Within DFT (r2SCAN), rhombohedral Al2Ga3N4P (#160) is found to have an atomic volume of 13 Å^3/atom. tetragonal AgAlSc4Se8 (#111) (-1.2% uniaxial strain along [100]) was studied in SevenNet-l3i5 (machine-learned potential), where its atomic volume equals 31 Å^3/atom. monoclinic AuCuPd4 (#12) was studied in DFT (r2SCAN), where its atomic volume equals 15 Å^3/atom. Within MACE-MPA-0 (machine-learned potential), TaTi2O6 (P312) is found to have an atomic volume of 11 Å^3/atom. trigonal Ag2Li7 (#162) was studied in BEEF-vdW, where its atomic volume equals 18 Å^3/atom. Within MACE-MPA-0 (machine-learned potential), delafossite CuInO2 (R-3m) is found to have an atomic volume of 14 Å^3/atom. Experiment gives CuInO2 (R-3m) a volume of 13.60 Å³/atom (diffraction). Within r²SCAN+D3(BJ), C14H4Br10 (P-1) (at 3 GPa) is found to have an atomic volume of 15 Å^3/atom. When C14H4Br10 (P-1) at ambient pressure is measured, the volume is 17.65 Å³/atom (273 K, diffraction). orthorhombic ordered PbMg0.5Zn0.5Te2 (#47) was studied in DFT-PBEsol, where its atomic volume equals 29 Å^3/atom.